Simulation summary

- Al3AsPSb (Imm2): GGA-PBEsol (remark: doubtful) average high-frequency dielectric constant 10.20, zero-frequency electronic refractive index (directional average) 3.193
- beta-tungsten monoboride: optB88-vdW density of states within about 0.2 eV of the Fermi energy 0.402 states/eV per atom, Fermi-surface average of v_F 6.627 10⁵ m/s
- Cd2K2SnTe4 (C2/m): r2SCAN meta-GGA formation enthalpy -0.75 eV per atom
- As5In4Sb (Imm2): HSE06 hybrid DFT calculated energy band gap 0.40 eV
- BrCl5Cs2Po (I4mm), +1% (100) biaxial strain: DFT-LDA E_strained − E_unstrained 0.635 meV per atom, average in-plane stress (σ_xx + σ_yy)/2 (tensile > 0) 0.334 GPa
- B2GaInN4 (I-42m), -1.6% [001] uniaxial strain: r2SCAN meta-GGA a 4.109 angstrom, cell parameter along the c axis 8.693 angstrom, calculated density 5.933 g cm⁻³, average nearest-neighbor distance 1.748 angstrom, shortest B nearest-neighbour distance 1.666 angstrom, longest B bond length in the first coordination shell 1.666 angstrom
- GaNbO6Sr2 (I4/m): r2SCAN+rVV10 (remark: doubtful: it includes the strain energy of another functional's geometry) formation enthalpy -3.09 eV per atom
- AsGa2Sb (Cm): optB86b-vdW (remark: doubtful: it includes the strain energy of another functional's geometry) energy of mixing ΔE_mix (reference states: GaSb and GaAs, both in space group R-3m) 6.783 meV per atom
- Ga2PSb (C2/m): PET-OMAD-S (machine-learned potential) (remark: doubtful) formation enthalpy -0.04 eV per atom
- As3SY4 (Cmmm): GGA-PBEsol bulk modulus B_0 87 GPa
- Ga2STe2 (Imm2): HSE06 hybrid DFT average volume per atom 29.4 Å³/atom
- WC-type niobium nitride, external pressure of 7.5 GPa: TM average volume per atom 10.6 Å³/atom [expt.: NbN (P-6m2) at ambient pressure: volume = 10.44 Å³/atom (diffraction)]
- kesterite-type CZTSe: r2SCAN meta-GGA a 5.699 angstrom, cell parameter along the c axis 11.38 angstrom, calculated density 5.634 g cm⁻³, average nearest-neighbor distance 2.440 angstrom, shortest Sn nearest-neighbour distance 2.584 angstrom, longest Sn bond length in the first coordination shell 2.584 angstrom [expt.: a = 5.688, c = 11.347 Å (tetragonal, single crystal, grown by Bridgman method), density = 5.62 g/cm³ (tetragonal, experimental)]
- Mo2PdSi3 (Amm2): HSE06 hybrid DFT density of states within about 0.2 eV of the Fermi energy 0.496 states/eV per atom
- Mo3S3Se2Te (P3m1), uniaxially strained by +1.6% along [1-100], zero transverse strain: BEEF-vdW (remark: without LO-TO splitting) highest phonon wavenumber at q = 0 (without LO–TO splitting) 429 cm-1
- Fe2GaY2 (Immm): r2SCAN meta-GGA formation enthalpy -0.15 eV per atom